Relaxed structures from a DFT study of interstitial Li in PbZrO3 (Pbam)

They can include metastable forms and reference structures, such as a clean host or a free molecule. Learned potentials proposed many of the starting structures, and made any amorphous part.

A periodic cell (LiO48Pb16Zr16, charge +1), relaxed in r2SCAN with forces of up to 0.20 eV/Å left:
81
Lattice="-5.9157 0 8.2202 5.9157 0 8.2202 0 11.8259 0" pbc="T T T"
O 0.166 2.822 1.774
O -0.178 9.003 1.839
Zr 1.446 4.378 2.026
Zr -1.369 7.351 2.055
O 0.113 5.968 2.182
O -0.032 11.822 2.374
Pb 1.8 7.42 3.629
Pb -1.145 10.33 4.021
O -1.337 1.844 4.087
O 1.648 4.058 4.077
O -1.646 7.692 4.088
O 1.312 10.046 4.06
Pb 1.142 1.466 4.155
Pb -1.833 4.287 4.176
O -3.017 5.939 5.824
O 2.852 5.991 5.808
O -0.079 11.759 5.781
O -3.052 0.054 5.986
O 2.886 0.068 5.978
Zr -1.559 1.426 6.147
Zr 4.374 1.463 6.131
Zr 1.421 4.439 6.139
O 0.024 5.949 6.072
Zr -1.468 7.356 6.138
Zr -4.414 10.357 6.135
Zr 1.543 10.351 6.124
Li 1.358 7.421 6.177
O 0.211 2.774 6.297
O -2.725 3.138 6.299
O 3.211 3.17 6.301
O -3.139 8.756 6.33
O 2.783 8.767 6.323
O -0.08 8.871 6.37
Pb -4.193 7.406 8.129
O -1.17 1.145 8.184
O 4.697 1.161 8.185
Pb -4.728 1.512 8.188
Pb 1.205 1.503 8.166
Pb -1.761 4.386 8.194
Pb 4.174 4.393 8.196
O 1.781 4.631 8.195
O -4.15 4.754 8.183
O -1.829 7.072 8.189
O 4.214 7.109 8.217
Pb 4.677 10.213 8.193
Pb -1.155 10.259 8.156
O -4.769 10.67 8.182
O 1.169 10.739 8.185
Pb 1.751 7.274 8.714
O -0.123 8.946 9.931
O 0.179 2.788 10.026
O -2.789 3.068 9.961
O 3.184 3.139 10.09
O -3.192 8.688 10.061
O 2.831 8.809 10.087
Zr 4.378 1.458 10.24
Zr -1.384 7.348 10.23
Zr -4.388 10.409 10.229
O -2.965 0.003 10.347
Zr -1.539 1.457 10.256
Zr 1.43 4.354 10.264
O 0.066 5.927 10.26
Zr 1.521 10.396 10.257
O 2.912 0.046 10.416
O 2.868 6.026 10.445
O -2.924 5.878 10.556
O -0.039 11.796 10.638
Pb 1.14 1.424 12.333
O -1.36 1.859 12.296
O 1.65 4.115 12.307
O -1.575 7.7 12.259
O 1.285 9.978 12.3
Pb -1.177 10.319 12.342
Pb -1.822 4.428 12.398
Pb 1.811 7.405 12.373
O -0.054 11.808 13.959
O -0.086 5.858 14.225
Zr -1.503 7.384 14.348
Zr 1.381 4.454 14.368
O 0.207 2.787 14.573
O -0.21 9 14.564

A periodic cell (LiO48Pb16Zr16, charge +1), relaxed in r2SCAN with forces of up to 0.30 eV/Å left:
81
Lattice="-5.9157 0 8.2202 5.9157 0 8.2202 0 11.8259 0" pbc="T T T"
O 0.091 2.874 1.723
O -0.242 9.039 1.874
Zr -1.429 7.35 2.046
Zr 1.409 4.419 2.066
O 0.048 5.961 2.239
O 0.043 0.028 2.384
Pb -1.18 10.263 4.007
O -1.332 1.794 4.096
O 1.502 4.056 4.093
Pb 1.772 7.255 4.063
O -1.649 7.755 4.097
O 1.316 10.029 4.094
Pb 1.008 1.244 4.151
Pb -1.76 4.468 4.173
O -2.983 5.909 5.77
O 2.939 5.913 5.799
O -0.018 11.806 5.815
O -0.039 5.877 5.946
O -3.023 0.037 6.033
O 2.958 11.781 6.014
Zr 1.422 4.427 6.12
Zr -1.432 7.368 6.141
Zr 4.381 1.426 6.164
Zr -1.567 1.458 6.163
Zr 4.465 7.442 6.216
Zr -4.382 10.332 6.152
Zr 1.533 10.314 6.153
O 3.087 3.016 6.312
O 0.151 2.818 6.433
O -2.757 3.114 6.355
O -3.116 8.738 6.438
O 2.799 8.721 6.402
O -0.16 8.955 6.391
O -1.201 1.1 8.202
O 4.737 1.088 8.205
Pb 1.22 1.539 8.161
Pb 4.155 4.362 8.156
O -4.13 4.74 8.219
O 1.77 4.775 8.194
O -1.772 6.979 8.19
O 4.142 7.007 8.227
Pb -4.18 7.401 8.18
Pb 1.72 7.402 8.207
Pb -1.213 10.317 8.152
Pb 4.691 10.336 8.242
O -4.754 10.671 8.218
O 1.172 10.663 8.205
Pb -4.711 1.523 8.26
Pb -1.738 4.375 8.28
O 0.144 2.832 9.969
O 3.08 3.033 9.98
O -3.161 8.682 10.024
O 2.728 8.672 10.04
O -0.204 9.013 10.016
Zr -1.494 1.43 10.248
O -2.855 2.981 10.166
Zr 1.457 4.399 10.248
Zr -1.449 7.431 10.191
Zr 4.364 1.476 10.258
Zr -4.359 10.34 10.257
Zr 1.543 10.354 10.255
O -0.002 5.91 10.418
O -2.869 11.715 10.401
O 3.037 11.735 10.375
O -2.95 5.89 10.61
O 2.983 5.868 10.643
O 0.03 11.812 10.684
Li -2.874 2.929 12.218
O -1.376 1.772 12.32
O 1.539 4.093 12.318
Pb -1.339 4.982 12.332
Pb 1.807 7.4 12.263
O -1.512 7.492 12.314
O 1.368 9.96 12.317
Pb -1.148 10.414 12.285
Pb 1.152 1.466 12.397
O -0.023 11.778 13.956
O -0.042 5.869 14.238
Zr 1.45 4.414 14.396
O 0.209 2.765 14.603
O -0.154 8.97 14.635

A periodic cell (LiO48Pb16Zr16, charge -1), relaxed in r2SCAN:
81
Lattice="-5.9157 0 8.2202 5.9157 0 8.2202 0 11.8259 0" pbc="T T T"
O -0.156 8.97 1.766
O 0.209 2.771 1.936
O -0.095 5.855 1.996
Zr 1.436 4.48 2.103
Zr -1.423 7.383 2.064
O -0.021 11.809 2.425
Pb 1.158 1.542 4.019
Pb -1.599 4.25 4.101
O 1.174 4.239 4.149
O -1.659 7.735 4.092
O 1.373 10.005 4.084
O -1.222 1.837 4.159
Pb 1.795 7.352 4.172
Pb -1.138 10.4 4.154
O 0.012 0.003 5.761
O 2.873 5.984 5.825
O -2.79 3.175 5.918
O -3.12 6.053 5.863
O 2.944 0.05 6.002
O -2.967 0.054 6.086
Zr -1.458 7.404 6.134
Zr 1.541 10.411 6.124
Zr 4.389 1.487 6.169
O 3.167 3.175 6.183
Zr 1.441 4.465 6.165
O -0.039 5.941 6.243
Zr -4.38 10.388 6.177
Zr -1.504 1.461 6.274
O -0.176 9.023 6.259
O 2.837 8.799 6.402
O 0.177 2.823 6.542
O -3.101 8.815 6.471
O -0.866 0.733 8.225
O 4.572 1.294 8.225
Pb 1.291 1.516 8.221
Pb -4.598 1.71 8.225
Pb -1.871 3.828 8.216
O -4.263 4.3 8.222
Pb 4.23 4.57 8.176
O 1.758 4.76 8.226
Li -0.229 5.863 8.225
O 4.064 7.055 8.229
O -1.632 7.242 8.224
Pb -4.118 7.504 8.193
Pb 1.796 7.711 8.211
Pb -1.21 10.197 8.219
Pb 4.753 10.324 8.214
O 1.272 10.476 8.226
O -4.733 10.693 8.226
O 0.165 2.829 9.904
O -3.131 8.78 9.998
O 2.791 8.759 10.075
Zr -1.5 1.46 10.17
O -0.019 5.958 10.206
O -0.201 9.044 10.201
Zr 4.39 1.487 10.274
O 3.136 3.14 10.308
Zr 1.45 4.462 10.279
Zr -1.461 7.402 10.306
Zr -4.377 10.381 10.264
Zr 1.544 10.412 10.319
O -2.932 0.017 10.371
O 2.982 0.01 10.45
O -2.795 3.151 10.509
O -3.081 6.017 10.624
O 2.895 5.956 10.649
O 0.029 0.013 10.694
Pb 1.792 7.375 12.23
O -1.225 1.839 12.294
O 1.136 4.24 12.301
Pb -1.607 4.257 12.314
Pb -1.15 10.41 12.254
Pb 1.161 1.562 12.434
O -1.648 7.733 12.36
O 1.374 10.004 12.365
O -0.05 11.784 14.04
Zr 1.437 4.488 14.335
Zr -1.425 7.39 14.38
O 0.233 2.746 14.526
O -0.15 5.806 14.487
O -0.11 8.928 14.714

A periodic cell (LiO96Pb32Zr32, charge -1), relaxed in r2SCAN:
161
Lattice="0 11.8259 -8.2202 0 -11.8259 -8.2202 -11.8314 0 -8.2202" pbc="T T T"
O -8.862 0.005 -22.387
O -11.799 0.033 -22.237
O -10.464 -1.83 -20.55
Pb -10.678 1.438 -20.522
O -10.37 4.12 -20.536
O -11.82 -0.016 -18.911
O -5.98 -0.063 -18.831
O -8.898 0.02 -18.616
Zr -10.419 -7.378 -18.506
Zr -10.287 -1.484 -18.499
Zr -7.442 1.477 -18.499
Zr -10.392 4.431 -18.496
O -11.636 -9.01 -18.212
O -9.027 -3.098 -18.242
O -6.017 -2.919 -18.185
O -11.654 2.797 -18.167
O -5.749 2.824 -18.185
O -8.717 3.096 -18.212
Pb -10.673 -10.298 -16.437
Pb -7.638 -7.392 -16.443
O -10.005 -7.1 -16.439
O -7.73 -4.853 -16.437
Pb -10.096 -4.386 -16.44
Pb -7.094 -1.478 -16.443
O -10.603 -1.276 -16.437
O -4.74 -1.095 -16.437
O -7.085 1.101 -16.438
O -1.217 1.18 -16.437
Pb -10.502 1.449 -16.441
Pb -4.714 1.525 -16.44
Pb -7.659 4.421 -16.439
O -10.154 4.855 -16.44
O -7.706 7.081 -16.44
Pb -9.982 7.611 -16.438
O -10.624 10.604 -16.438
O -11.646 -9 -14.666
O -3.098 -3.009 -14.736
O -6.029 -2.905 -14.684
O -11.658 2.8 -14.715
O -5.755 2.831 -14.701
O -8.722 3.092 -14.673
O -9.039 -3.11 -14.627
O -9.016 8.782 -14.637
O -8.639 -8.657 -14.481
O -0.205 -2.788 -14.512
O -2.74 3.128 -14.475
Zr -7.458 -10.343 -14.397
Zr -10.418 -7.382 -14.374
Zr -4.494 -7.348 -14.354
Zr -7.344 -4.427 -14.389
Zr -1.451 -4.446 -14.352
Zr -10.284 -1.481 -14.378
Zr -4.389 -1.44 -14.365
Zr -1.536 1.445 -14.37
Zr -7.439 1.481 -14.378
Zr -10.391 4.427 -14.381
Zr -4.499 4.447 -14.396
Zr -7.334 7.377 -14.369
Zr -10.295 10.384 -14.373
O -8.886 0.012 -14.259
O -5.94 5.911 -14.318
O -6.073 -6.043 -14.24
O -2.941 -0.005 -14.231
O -3.105 -5.792 -14.086
O -8.93 -5.883 -13.966
O -11.812 -0.013 -13.961
O -5.968 -0.049 -14.037
O -8.908 5.94 -14.016
O -3.032 5.97 -14.048
Pb -4.752 -10.246 -12.463
Pb -1.76 -7.59 -12.351
Pb -7.649 -7.371 -12.432
O -7.225 1.85 -12.354
O -4.509 4.17 -12.363
Pb -4.141 7.349 -12.407
Pb -7.097 10.426 -12.374
O -7.224 -9.985 -12.302
O -4.478 -7.664 -12.292
Pb -10.029 -4.479 -12.327
Pb -4.14 -4.477 -12.261
O -7.539 -4.09 -12.334
O -1.694 -4.083 -12.32
O -10.464 -1.832 -12.326
O -4.574 -1.831 -12.325
Pb -1.128 -1.509 -12.337
Pb -7.092 -1.401 -12.301
Pb -10.677 1.439 -12.34
O -1.246 1.829 -12.309
O -10.373 4.125 -12.341
Pb -1.744 4.231 -12.313
Pb -10.025 7.342 -12.347
O -7.539 7.732 -12.324
O -4.57 9.995 -12.33
Pb -4.746 1.575 -12.19
Pb -7.633 4.452 -12.206
O -5.971 -0.038 -10.654
O -8.942 5.952 -10.684
O -8.909 -5.886 -10.646
O -3.04 -5.849 -10.603
O -11.805 0.028 -10.636
O -3.116 6.043 -10.563
O -8.876 0.018 -10.487
O -2.776 3.149 -10.482
O -6.092 5.766 -10.403
Zr -1.538 -10.381 -10.287
Zr -4.501 -7.376 -10.26
O -5.951 -5.924 -10.349
O -0.035 -5.936 -10.326
Zr -1.44 -4.469 -10.279
Zr -7.337 -4.445 -10.292
Zr -4.379 -1.465 -10.269
Zr -10.296 -1.444 -10.285
O -3.004 0.06 -10.343
Zr -7.456 1.479 -10.261
Zr -4.493 4.479 -10.306
O -0.04 5.908 -10.271
Zr -7.346 7.401 -10.267
Zr -1.453 7.381 -10.306
Zr -4.391 10.385 -10.294
O -2.731 -8.691 -10.167
Zr -1.506 1.435 -10.161
O -5.659 2.718 -10.17
O -8.626 3.18 -10.177
O -0.178 -2.845 -10.111
O -0.203 9.035 -10.14
O -3.143 -3.072 -10.028
O -9.012 -3.041 -10.017
O -6.087 -2.835 -10.011
O -3.091 8.825 -9.912
Pb -1.711 -7.42 -8.227
O -4.082 -7.108 -8.219
O -1.78 -4.786 -8.217
Pb -4.168 -4.397 -8.219
Pb -1.22 -1.615 -8.218
Pb -7.098 -1.523 -8.217
O -4.735 -1.149 -8.218
O -0.899 0.717 -8.217
O -7.271 1.273 -8.218
Pb -4.548 1.634 -8.22
Pb -1.865 3.81 -8.22
O -4.266 4.335 -8.218
Li -0.193 5.838 -8.219
O -1.589 7.233 -8.218
Pb -4.098 7.514 -8.222
Pb -1.264 10.168 -8.221
O -3.15 -3.08 -6.407
O -6.093 -2.829 -6.42
O -0.187 -2.836 -6.318
Zr -1.502 1.435 -6.274
O -5.663 2.723 -6.258
Zr -1.438 -4.471 -6.158
Zr -4.377 -1.463 -6.168
O -0.032 5.914 -6.168
O -0.016 -5.919 -6.1
O -2.99 0.047 -6.092
O -2.774 3.141 -5.967
O -5.965 -0.037 -5.787
O -1.697 -4.083 -4.116
Pb -1.129 -1.508 -4.113
O -1.252 1.826 -4.126
O -2.95 0.002 -2.197

A periodic cell (LiO48Pb16Zr16, charge -1), relaxed in r2SCAN:
81
Lattice="-5.9157 0 8.2202 5.9157 0 8.2202 0 11.8259 0" pbc="T T T"
O 0.092 2.867 1.812
Zr -1.398 7.391 2.038
Zr 1.378 4.461 2.13
O -0.246 9.096 2.081
O -0.068 5.876 2.327
O 0.06 0.054 2.409
Pb 1.136 1.367 4.069
O -1.321 1.799 4.103
O 1.557 4.044 4.144
Pb -1.806 4.492 4.094
O -1.731 7.732 4.14
O 1.69 10.136 4.078
Pb 1.798 7.427 4.249
Pb -1.326 10.155 4.151
O -2.996 5.892 5.747
O 2.962 5.883 5.816
O 0.118 0.098 5.862
O -0.046 5.894 6.007
O -0.215 9.096 6
Zr 4.364 1.446 6.138
Zr 1.528 10.357 6.126
Zr -1.538 1.495 6.151
Zr 1.386 4.43 6.171
Zr -4.417 10.331 6.172
O 3.058 11.725 6.196
O -2.925 11.804 6.246
O -2.827 3.089 6.31
Zr -1.481 7.344 6.253
O 2.732 8.656 6.312
O 0.114 2.862 6.479
O 3.06 3.014 6.461
O -3.097 8.752 6.495
O 4.756 1.12 8.219
O -1.32 1.183 8.218
Pb 1.139 1.532 8.204
Pb -4.812 1.82 8.212
Pb 4.113 4.348 8.207
Pb -1.874 4.439 8.22
O -4.297 4.556 8.22
O 1.741 4.768 8.218
O 4.257 7.128 8.219
Pb -4.06 7.29 8.216
Pb 1.731 7.444 8.22
O -0.764 7.758 8.218
Pb -1.079 9.992 8.214
O 1.228 10.358 8.219
Pb 4.668 10.457 8.221
O -4.728 10.716 8.219
Li -2.92 11.823 8.221
O -3.089 8.76 9.931
O 0.127 2.848 9.958
O 3.085 3.037 9.994
O -2.805 3.107 10.127
O 2.749 8.671 10.123
Zr -1.482 7.351 10.186
O 3.037 11.745 10.246
O -2.936 11.815 10.191
Zr 4.364 1.444 10.295
Zr -1.535 1.493 10.284
Zr 1.383 4.427 10.259
Zr -4.417 10.328 10.266
Zr 1.526 10.353 10.312
O -0.073 5.869 10.42
O -0.206 9.086 10.437
O 0.102 0.088 10.59
O 2.946 5.896 10.627
O -3.005 5.899 10.678
Pb 1.802 7.424 12.206
O -1.327 1.806 12.334
O 1.551 4.046 12.291
Pb -1.8 4.496 12.305
O -1.73 7.729 12.298
Pb -1.32 10.162 12.288
Pb 1.142 1.362 12.352
O 1.688 10.141 12.36
O 0.068 0.066 14.027
O -0.043 5.899 14.112
Zr 1.382 4.459 14.303
Zr -1.395 7.391 14.398
O -0.255 9.107 14.36
O 0.071 2.887 14.634

A periodic cell (LiO96Pb32Zr32, charge -1), relaxed in r2SCAN:
161
Lattice="0 11.8259 -8.2202 0 -11.8259 -8.2202 -11.8314 0 -8.2202" pbc="T T T"
O -8.776 -0.076 -22.469
O -11.71 0.112 -22.313
O -10.22 4.082 -20.554
O -10.395 -1.756 -20.518
Pb -10.663 1.41 -20.498
O -5.861 0.064 -18.866
O -11.75 0.074 -18.817
O -11.82 -5.897 -18.637
O -8.802 -0.054 -18.596
Zr -10.398 -7.364 -18.509
Zr -10.295 -1.466 -18.479
Zr -7.463 1.473 -18.523
Zr -10.423 4.444 -18.505
O -6.165 -2.719 -18.356
O -9.069 -3.112 -18.236
O -11.651 2.841 -18.245
O -5.817 2.911 -18.193
O -8.727 3.062 -18.225
O -11.7 -8.923 -18.145
Pb -10.677 -10.273 -16.444
Pb -7.678 -7.443 -16.441
O -10.03 -7.001 -16.44
O -7.716 -4.782 -16.44
Pb -10.088 -4.386 -16.44
Pb -7.143 -1.447 -16.44
O -10.673 -1.186 -16.44
O -4.675 -1.091 -16.44
Li -2.902 -0.005 -16.44
O -7.108 1.129 -16.44
O -1.328 1.221 -16.44
Pb -10.631 1.549 -16.442
Pb -4.847 1.735 -16.442
Pb -7.694 4.37 -16.442
O -10.085 4.77 -16.44
O -7.536 7.141 -16.44
Pb -10.114 7.415 -16.441
O -10.579 10.403 -16.44
O -11.695 -8.926 -14.734
O -8.728 -8.781 -14.68
O -3.117 -3.097 -14.666
O -5.813 2.908 -14.686
O -8.722 3.066 -14.653
O -9.065 -3.109 -14.647
O -11.647 2.837 -14.633
O -2.776 3.106 -14.566
O -6.163 -2.721 -14.525
O -9.09 8.675 -14.527
Zr -7.45 -10.361 -14.381
Zr -10.398 -7.363 -14.372
Zr -4.525 -7.408 -14.356
Zr -7.318 -4.434 -14.407
Zr -10.295 -1.466 -14.401
Zr -4.393 -1.501 -14.391
O -2.917 -0.025 -14.428
Zr -7.462 1.472 -14.359
Zr -1.509 1.476 -14.358
Zr -10.423 4.443 -14.377
Zr -4.487 4.474 -14.373
Zr -7.32 7.402 -14.389
O -0.23 -2.707 -14.287
O -8.804 -0.051 -14.284
Zr -10.267 10.363 -14.349
O -11.823 -5.9 -14.244
O -5.941 -5.935 -14.175
O -5.908 5.937 -14.154
O -11.752 0.071 -14.063
O -8.837 -5.927 -14.008
O -2.988 -5.918 -13.973
O -5.862 0.062 -14.015
O -8.846 5.893 -14.021
O -2.98 5.943 -14.006
Pb -4.753 -10.412 -12.354
Pb -1.81 -7.407 -12.379
O -7.564 -4.073 -12.354
O -10.395 -1.757 -12.362
Pb -1.17 -1.644 -12.389
Pb -10.663 1.411 -12.387
Pb -7.684 4.52 -12.35
Pb -9.998 7.432 -12.364
O -7.245 -9.984 -12.331
O -4.327 -7.767 -12.319
Pb -7.685 -7.306 -12.317
Pb -4.104 -4.454 -12.326
Pb -10 -4.395 -12.291
O -1.663 -4.076 -12.35
O -4.467 -1.766 -12.341
Pb -7.095 -1.507 -12.35
Pb -4.754 1.413 -12.311
O -7.246 1.841 -12.33
O -1.282 1.82 -12.324
O -10.221 4.081 -12.326
O -4.326 4.06 -12.342
Pb -1.81 4.417 -12.287
Pb -4.104 7.371 -12.329
O -7.564 7.753 -12.306
O -4.466 10.061 -12.319
Pb -7.095 10.319 -12.307
O -2.978 -5.885 -10.654
O -5.872 0.034 -10.669
O -8.835 5.896 -10.651
O -2.984 5.906 -10.688
O -8.842 -5.935 -10.638
O -11.707 0.115 -10.564
O -5.902 -5.885 -10.505
O -5.936 5.895 -10.485
O -8.772 -0.08 -10.411
O -0.027 5.902 -10.405
Zr -4.485 -7.353 -10.288
Zr -1.415 -4.454 -10.289
Zr -7.319 -4.426 -10.272
Zr -10.268 -1.463 -10.311
Zr -4.371 -1.452 -10.283
O -2.95 0.02 -10.35
Zr -7.451 1.466 -10.28
Zr -1.524 1.474 -10.262
Zr -4.525 4.417 -10.304
Zr -7.317 7.391 -10.253
Zr -4.393 10.326 -10.269
Zr -1.454 7.355 -10.186
O -2.916 11.8 -10.232
O -2.78 -8.724 -10.091
O -9.094 -3.155 -10.134
O -6.123 -2.764 -10.127
O -0.218 -2.781 -10.125
O -5.753 2.804 -10.051
O -2.762 3.117 -10.122
O -3.149 -3.085 -10.019
O -8.734 3.04 -9.976
O -3.12 8.726 -9.997
Pb -1.716 -7.522 -8.222
O -4.17 -7.086 -8.22
O -1.753 -4.739 -8.22
Pb -4.131 -4.367 -8.22
Pb -7.135 -1.501 -8.22
Pb -1.237 -1.502 -8.22
O -4.771 -1.153 -8.22
O -7.068 1.095 -8.22
O -1.18 1.118 -8.22
Pb -4.698 1.545 -8.221
Pb -1.814 4.496 -8.22
O -4.236 4.602 -8.22
Pb -4.048 7.256 -8.22
O -0.756 7.765 -8.22
Pb -1.044 10.007 -8.22
O -3.145 -3.082 -6.424
O -5.748 2.8 -6.388
O -6.12 -2.766 -6.314
O -0.216 -2.783 -6.315
O -2.757 3.121 -6.317
Zr -1.454 7.356 -6.254
Zr -1.415 -4.454 -6.152
Zr -4.37 -1.453 -6.157
Zr -1.524 1.473 -6.179
O -2.952 0.021 -6.09
O -0.034 5.895 -6.035
O -5.874 0.032 -5.772
O -1.663 -4.075 -4.091
Pb -1.172 -1.644 -4.051
O -1.282 1.819 -4.116
O -0.232 -2.705 -2.152
Zr -1.51 1.477 -2.083

A periodic cell (LiO48Pb16Zr16, charge -1), relaxed in r2SCAN with forces of up to 0.15 eV/Å left:
81
Lattice="-5.9157 0 8.2202 5.9157 0 8.2202 0 11.8259 0" pbc="T T T"
O -0.122 8.954 1.743
O 0.099 2.853 1.844
Zr 1.441 4.47 2.039
Zr -1.446 7.434 2.046
O -0.141 5.828 2.188
O -0.016 0.013 2.348
Pb -1.517 4.404 3.633
Pb 1.109 1.479 4.025
O -1.296 1.751 4.073
O 1.35 4.157 4.098
O -1.584 7.77 4.099
O 1.294 10.023 4.076
Pb 1.837 7.432 4.158
Pb -1.149 10.348 4.216
O 0.045 0.062 5.788
O -2.913 5.845 5.874
O 2.867 5.99 5.89
O -2.918 11.759 5.95
O 3.009 11.812 5.955
Zr -1.581 1.482 6.146
Zr 4.373 1.5 6.124
O -2.924 2.995 6.136
Zr 1.458 4.467 6.099
O -0.096 5.841 6.086
Zr -1.45 7.369 6.139
O 2.81 8.789 6.233
Zr -4.38 10.342 6.155
Zr 1.559 10.382 6.153
Li -1.479 4.396 6.314
O -0.205 9.043 6.29
O 0.012 2.951 6.437
O -3.12 8.755 6.444
O 2.992 3.007 6.482
Pb 1.178 1.586 8.101
Pb 4.176 4.417 8.149
O -1.255 1.072 8.199
O 4.691 1.145 8.197
Pb -4.767 1.653 8.203
O -4.367 4.625 8.218
O 1.71 4.846 8.234
O 4.096 7.075 8.225
O -1.663 7.19 8.231
Pb 1.663 7.385 8.213
Pb -1.273 10.244 8.168
Pb 4.731 10.317 8.195
O 1.193 10.628 8.198
O -4.741 10.716 8.195
Pb -4.092 7.405 8.333
Pb -1.419 4.483 8.9
O 0.208 2.78 9.864
O -3.08 8.817 10.022
O 2.763 8.738 10.088
O -0.288 9.163 10.079
Zr -1.508 1.413 10.246
O -2.793 3.097 10.211
O 3.125 3.164 10.153
Zr 4.331 1.425 10.252
Zr 1.369 4.573 10.287
O 0.56 6.568 10.326
Zr -1.352 7.389 10.278
Zr -4.381 10.373 10.254
Zr 1.499 10.354 10.255
O 2.881 0.036 10.398
O -3.132 6.075 10.424
O -2.955 0.012 10.463
O 0.002 0.04 10.713
O 3.022 5.876 10.705
Pb -1.415 4.405 12.215
O -1.251 1.931 12.306
O 1.127 4.207 12.291
Pb 1.768 7.397 12.274
O -1.613 7.624 12.31
O 1.309 9.973 12.324
Pb -1.169 10.348 12.327
Pb 1.194 1.486 12.352
O 0.023 0.043 13.981
O -0.031 5.93 14.285
Zr 1.463 4.47 14.396
Zr -1.428 7.38 14.405
O -0.206 9.031 14.619
O 0.097 2.855 14.672

A periodic cell (LiO96Pb32Zr32, charge -1), relaxed in r2SCAN:
161
Lattice="0 11.8259 -8.2202 0 -11.8259 -8.2202 -11.8314 0 -8.2202" pbc="T T T"
O -8.848 -0.013 -22.462
O -10.27 4.1 -20.56
O -10.498 -1.813 -20.547
Pb -10.684 1.566 -20.542
O -5.901 -0.02 -18.915
O -11.783 0.05 -18.841
O -8.782 -0.085 -18.645
Zr -10.266 -1.448 -18.493
Zr -7.465 1.486 -18.491
O -8.884 2.904 -18.453
Zr -10.324 4.442 -18.437
O -5.728 2.788 -18.284
O -9.044 -3.07 -18.246
O -6.125 -2.822 -18.236
O -11.799 2.946 -18.249
O -11.73 -8.953 -18.134
Pb -10.644 -10.268 -16.46
Pb -7.646 -7.452 -16.482
Pb -10.071 -4.452 -16.534
Pb -7.162 -1.555 -16.491
Pb -4.685 1.524 -16.45
Pb -10.704 1.592 -16.466
O -10.057 -7.026 -16.415
O -7.71 -4.782 -16.424
O -10.678 -1.134 -16.437
O -4.748 -1.139 -16.442
O -7.103 1.101 -16.447
O -1.244 1.117 -16.435
O -10.014 4.695 -16.407
O -7.659 7.008 -16.423
Pb -10.088 7.404 -16.309
Pb -7.469 4.433 -16.108
O -6.108 -2.846 -14.66
O -5.68 2.719 -14.68
O -11.742 2.872 -14.705
O -9.005 8.778 -14.667
O -11.716 -8.961 -14.596
O -8.7 -8.732 -14.602
O -9.085 -3.096 -14.622
O -3.152 -3.092 -14.581
O -2.794 3.118 -14.53
Zr -7.447 -10.36 -14.385
Zr -10.398 -7.374 -14.4
Zr -7.373 -4.419 -14.37
Zr -1.451 -4.38 -14.352
Zr -10.304 -1.481 -14.386
Zr -4.424 -1.497 -14.385
Zr -7.441 1.4 -14.4
Zr -1.564 1.397 -14.398
O -8.693 3.098 -14.445
Zr -4.646 4.557 -14.377
Zr -7.299 7.338 -14.375
Zr -10.287 10.364 -14.372
Zr -4.578 -7.357 -14.348
Zr -10.44 4.45 -14.344
O -5.393 6.531 -14.323
O -2.898 -6.024 -14.205
O -6.005 -5.936 -14.206
O -8.889 -0.002 -14.219
O -3.035 0.014 -14.218
O -0.024 -0.021 -14.056
O -2.886 5.862 -14.078
O -8.916 -5.893 -13.964
O -5.947 -0.031 -13.976
O -11.793 0.053 -13.983
O -9.035 6.029 -14.043
Pb -1.678 4.38 -12.869
Pb -7.471 4.385 -12.657
Pb -7.751 -7.387 -12.352
Pb -4.745 1.513 -12.398
O -4.537 4.185 -12.364
Pb -4.133 7.43 -12.39
Pb -4.769 -10.362 -12.285
O -7.209 -10.006 -12.341
O -4.322 -7.704 -12.317
Pb -10.065 -4.472 -12.329
O -1.639 -4.171 -12.322
O -7.582 -4.051 -12.318
O -4.651 -1.881 -12.334
O -10.495 -1.815 -12.321
Pb -7.103 -1.467 -12.261
Pb -10.669 1.418 -12.332
O -1.309 1.749 -12.344
O -7.172 1.874 -12.344
O -10.529 4.147 -12.311
Pb -10.014 7.346 -12.272
O -7.529 7.654 -12.33
O -4.612 9.936 -12.328
Pb -7.086 10.378 -12.33
Pb -1.796 -7.404 -12.209
Pb -4.142 -4.326 -12.158
Pb -1.125 -1.419 -12.238
O -8.9 -5.904 -10.694
O -5.884 0.026 -10.672
O -2.946 -5.96 -10.555
O -11.785 0.055 -10.63
O -5.913 -5.859 -10.469
O -2.901 -0.077 -10.453
O -8.826 -0.025 -10.461
O -2.846 5.807 -10.534
O -8.978 5.999 -10.527
O -0.028 5.853 -10.36
Zr -1.541 -10.371 -10.27
Zr -4.556 -7.358 -10.286
O -0.052 -5.939 -10.306
Zr -7.378 -4.441 -10.265
Zr -1.428 -4.437 -10.25
Zr -10.274 -1.475 -10.262
Zr -4.403 -1.446 -10.264
Zr -7.437 1.498 -10.283
Zr -1.573 1.475 -10.282
Zr -10.391 4.428 -10.298
Li -1.392 4.399 -10.266
Zr -4.438 4.458 -10.274
O -5.856 5.965 -10.337
Zr -7.32 7.34 -10.271
Zr -1.425 7.348 -10.277
Zr -4.384 10.339 -10.273
O -3.194 -3.123 -10.225
O -2.797 -8.734 -10.06
O -6.148 -2.807 -10.059
O -0.22 -2.778 -10.087
O -2.836 3.037 -10.131
O -0.213 9.045 -10.082
O -9.079 -3.108 -9.982
O -5.77 2.854 -9.979
O -3.156 8.715 -10.03
O -8.813 2.985 -9.926
Pb -1.793 -7.39 -8.315
O -4.252 -7.055 -8.218
O -1.796 -4.676 -8.212
Pb -7.187 -1.524 -8.194
Pb -1.214 -1.483 -8.239
O -4.705 -1.196 -8.223
O -10.648 -1.146 -8.223
O -7.094 1.122 -8.222
O -1.211 1.081 -8.216
Pb -4.709 1.623 -8.219
O -4.23 4.699 -8.187
O -1.763 7.171 -8.212
Pb -4.163 7.399 -8.238
Pb -1.195 10.245 -8.232
Pb -4.262 -4.395 -8.135
Pb -1.742 4.546 -7.679
O -0.226 -2.759 -6.362
O -6.19 -2.724 -6.41
O -5.771 2.832 -6.44
O -0.128 8.964 -6.42
O -3.197 -3.138 -6.318
O -2.852 3.009 -6.32
Zr -1.43 -4.4 -6.176
Zr -4.411 -1.465 -6.163
O -0.101 5.865 -6.155
Zr -1.558 1.428 -6.131
O -0.05 -5.938 -6.006
O -2.923 -0.07 -5.992
O -5.888 0.026 -5.767
O -1.596 -4.087 -4.108
Pb -1.145 -1.537 -4.064
O -1.306 1.858 -4.092
O -2.933 -0.044 -2.225
